Benchmark for GdTlS2 (R-3m)

Lattice constant c: expt.: 22.34 Å (alpha-NaFeO2 type); 22.4 Å (diffraction); 22.404 Å (polycrystal, X-ray diffraction) | calculated: DFT-PBEsol 22.05 Å
Lattice constant a: expt.: 4.052 Å (polycrystal, X-ray diffraction); 4.1 Å (alpha-NaFeO2 type); 4.048 Å (diffraction) | calculated: DFT-PBEsol 4.008 Å